First-principles data

| formula | symmetry | case | expt. | method | formation energy [eV/atom] |
|---|---|---|---|---|---|
| KCo2F6 | P312 | - | - | r²SCAN+U | -2.44 |
| RbRuCl6 | R-3 | - | - | r²SCAN+rVV10 | -1.17 |
| GdRu4Si4 | P4/nmm | - | - | DFT (r2SCAN) | -0.82 |
| TiNiH3 | Cmcm | - | - | DFT (r2SCAN) | -0.35 |
| LiPbF3 | P6_3 | - | - | DFT (r2SCAN) | -2.77 |
| Zr2AlSi | P2_1/m | ISPIN = 1 | - | DFT (r2SCAN) | -0.75 |
| Na2Sr(SO4)2 | R-3m | - | - | DFT (r2SCAN) | -2.16 |
| ordered Cs0.5Na0.5Cl | Fm-3m | - | - | r²SCAN+rVV10 | -2.03 |
| CaGa3N3 | R3m | - | - | DFT (r2SCAN) | -0.71 |
| LuIrC | P4_2/mmc | - | - | rev-vdW-DF2 | -0.50 |
| PaO2I | P-3m1 | - | - | r²SCAN+rVV10 | -3.11 |
| NaPF6 | Fm-3m | - | - | PBE0 | -2.90 |
| Na4CrSeCl3 | P4/nmm | - | - | DFT (r2SCAN) | -1.63 |
| rock-salt YSb | - | ISPIN = 1 | YSb (Fm-3m): formation enthalpy -249.3 kJ/mol (powder, high-temperature direct synthesis calorimetry) | DFT (PBE) | -1.18 |
| CrB-type MnB | - | - | MnB (Pnma): formation enthalpy -75.3 kJ/mol (298 K) | DFT (r2SCAN) | -0.46 |
| LiLaSnP2 | Pnma | - | - | DFT (r2SCAN) | -0.95 |
| MnNbI6 | P312 | - | - | r²SCAN+U+rVV10 | -0.65 |
| Cs2AgP | Cmcm | - | - | DFT (PBE) | -0.32 |
| Tl2Pt3Se4 | Fmmm | - | - | r²SCAN+rVV10 | -0.37 |
| Ruddlesden-Popper Sr2TiO4 | - | - | formation enthalpy -2287.4 kJ/mol (298 K) | DFT (PBE) | -3.05 |
| YScCuZn | P4/nmm | - | - | DFT (r2SCAN) | -0.30 |
| LuHfNS2 | P2_1/c | - | - | hybrid DFT (HSE06) | -1.96 |
| FeSbOF6 | Ima2 | - | - | r²SCAN+U | -2.33 |
| dwornikite (NiSO4·H2O) | - | - | - | DFT (PBE) | -1.11 |